Computed values

* TiNiSi (space group F-43m): DFT (PBE) bulk elastic modulus 157 GPa
* rhombohedral ZnCu (space group R-3m): DFT (PBEsol) bulk elastic modulus 136 GPa [experiment: ZnCu (Pm-3m): bulk modulus 116.1 GPa (298 K, adiabatic, from single-crystal elastic constants, ultrasonic)]
* antifluorite Rb2S (space group Fm-3m): DFT (PBEsol) bulk elastic modulus 18 GPa
* trigonal ordered Ga0.5Al0.5P (space group P3m1): DFT (PBEsol) bulk elastic modulus 86 GPa
* CaMg2Bi2 (space group P-3m1): PET-OMAD-S (machine-learned potential) bulk elastic modulus 35 GPa [experiment: bulk modulus 37 GPa (synchrotron XRD in a diamond anvil cell)]
* rhombohedral ordered AlP0.5As0.5 (space group R3m): PET-OMAD-S (machine-learned potential) bulk elastic modulus 75 GPa
* orthorhombic ordered Ge0.25Si0.75 (space group Fmm2), uniaxially strained by +2% along [100]: DFT (PBEsol) bulk elastic modulus 75 GPa
* full-Heusler LiRhGa2: DFT (PBEsol) bulk elastic modulus 124 GPa